Computed values

With optPBE-vdW, we obtain for AgCu (R-3m) a volume per atom of 15 A^3/atom.

With AM05, we obtain for KScC2O6 (R-3) (remark: doubtful: it includes the strain energy of another functional's geometry) an enthalpy of formation of -2.1 eV atom⁻¹.

With WC, we obtain for Li2Cu (P4/mmm) an electronic DOS in a window of about ±0.2 eV centered on the Fermi energy of 0.358 states/eV per atom.

With GGA-PBEsol, we obtain for Zr2AgGa (P4/mmm) a theoretical energy band gap of 0.0 eV.

Calculations on HfNiBi (F-43m) with HSE (remark: without LO-TO splitting) yield a highest phonon wavenumber at q = 0 (without LO–TO splitting) of 184 cm⁻¹.

With HSE, we obtain for CrSnO2 (P6_3/mmc) ((11-20) in-plane biaxial strain of -0.75%) a magnetic moment of 0.7 Bohr magnetons per atom.

With r²SCAN, we obtain for InGeSb (P213) (on the lattice of AuGeSb) (remark: without LO-TO splitting) a highest phonon wavenumber at q = 0 (without LO–TO splitting) of 235 cm⁻¹.

Experimentally, unstrained Sr2TiO4 (I4/mmm) has a band gap of 3.52 eV (powder, 295 K, diffuse reflectance). Calculations on Ruddlesden-Popper strontium orthotitanate (I4/mmm) (+3.6% shear, axes [110] and [001]) with DD-r2SCANH yield a theoretical energy band gap of 4.3 eV.

Calculations on AuSnSb2 (Cmmm) with GGA-PBEsol yield a volume per atom of 25 A^3/atom.

Calculations on Na2MgHgF6 (R3) (-0.5% [1-100] uniaxial strain) with DFT-LDA yield a strain energy per atom of 0.057 meV per atom and a uniaxial stress σ (positive in tension) of -0.290 GPa.

Calculations on InAlSb2 (R3m) (+1.5% biaxial strain in the (0001) plane) with HSE yield a theoretical energy band gap of 1.0 eV.

Calculations on Ti2Pt2PbSi (P-4m2) with r²SCAN yield a hole effective mass m_h* harmonically averaged over directions of 0.624 m0.

Calculations on HfTiVN3 (P3m1) ((0001) in-plane biaxial strain of -0.8%) with PET-OMat-S (machine-learned potential) (remark: without LO-TO splitting) yield a highest phonon wavenumber at q = 0 (without LO–TO splitting) of 562 cm⁻¹.

With HSE, we obtain for Au2Mn (C2/m) a volume per atom of 17 A^3/atom.

Calculations on BiInO2S (P4mm) with DFT-LDA (remark: doubtful) yield a hole effective mass m_h* harmonically averaged over directions of 0.832 m0.

Calculations on K2SnHfSe4 (P2/m) with SOGGA yield a bulk elastic modulus of 39 GPa.

Calculations on TaRh3 (P6_3/mmc) with r²SCAN yield a volumetric mass density of 14.09 g/cc, a mean distance to the closest neighbouring atom of 2.710 Å, a lattice constant a of 5.498 Å, a unit-cell edge length c of 4.409 Å and a mean distance between the rhodium site and the 12 closest atoms of 2.731 Å.

With r²SCAN, we obtain for CdBe2S2Se (Imm2) (-0.8% [100] uniaxial strain) a maximum first-shell Se–neighbour separation r_max of 2.240 Å and a strain averaged over the two transverse directions of 0.172 %.

Calculations on Ni4ZnSb (C2/m) with MACE-MPA-0 (machine-learned potential) yield a minimum optical phonon frequency ω_min at the Γ point (imaginary modes negative) of 36.04 cm⁻¹.

With GGA-PBEsol, we obtain for indium phosphide (I4/m) (pressurized to 1 GPa) a minimum optical phonon frequency ω_min at the Γ point (imaginary modes negative) of 41.79 cm⁻¹.

With GGA-PBEsol, we obtain for MgScCuZn (F-43m) an electronic DOS in a window of about ±0.2 eV centered on the Fermi energy of 0.533 states/eV per atom, an average band velocity magnitude at E_F of 5.271 10⁵ m/s, an arithmetic mean of the Voigt and Reuss shear moduli of 45.38 GPa, a Young's modulus (Voigt–Reuss–Hill average) of 114.8 GPa, a c11 of 114.1 GPa and a c12 of 64.89 GPa.

With HSE, we obtain for FePdPt2 (P4/mmm) (+1.5% [110] uniaxial strain) a minimum optical phonon frequency ω_min at the Γ point (imaginary modes negative) of 112.9 cm⁻¹.

Calculations on Sc2WN4 (Fddd) with GGA-PBEsol yield a bulk elastic modulus of 152 GPa.

Calculations on Ca4Co (Pm-3m) with r²SCAN yield an electronic DOS in a window of about ±0.4 eV centered on the Fermi energy of 0.782 states/eV per atom.

Calculations on LiAgGa2S4 (I-4) with MACE-MPA-0 (machine-learned potential) (remark: without LO-TO splitting) yield a highest phonon wavenumber at q = 0 (without LO–TO splitting) of 341 cm⁻¹.

With DFT-LDA, we obtain for ZrAl2Ga (I4/mmm) a theoretical energy band gap of 0.0 eV.

With EAM (force field), we obtain for Ta4W2Mo3 (P-3m1) a bulk elastic modulus of 232 GPa.

Calculations on MoV3C4 (Pmm2) with r²SCAN (remark: without LO-TO splitting) yield a highest phonon wavenumber at q = 0 (without LO–TO splitting) of 700 cm⁻¹.

With N12-SX, we obtain for SnZnSe2 (R3m) (at 1 GPa) a theoretical lowest direct band-gap energy E_dir of 1.106 eV.

Calculations on Ti2ZrNi (P4/mmm) with PET-OMat-S (machine-learned potential) yield an arithmetic mean of the Voigt and Reuss shear moduli of 46.22 GPa, a Young's modulus (Voigt–Reuss–Hill average) of 122.4 GPa, a c11 of 174.6 GPa, a c12 of 91.18 GPa, a c13 of 93.44 GPa and a c33 of 143.1 GPa.

Calculations on BaWF6 (Fm-3m) with GGA-PBEsol (remark: without LO-TO splitting) yield a highest phonon wavenumber at q = 0 (without LO–TO splitting) of 626 cm⁻¹.

With GGA-PBEsol, we obtain for LiCo2GaO4 (I-42m) a highest spin magnetic moment among all atomic sites of 2.147 μ_B.